First-principles data

We ran DD-RSH-CAM with spin-orbit coupling on tetragonal MgZn₃Te₄ (I-42m, no. 121) and found that its theoretical band gap Eg is 2.67 eV. Experiment gives MgZn3Te4 (alloy, F-43m) a band gap of 2.4 eV (UV-vis-NIR transmittance).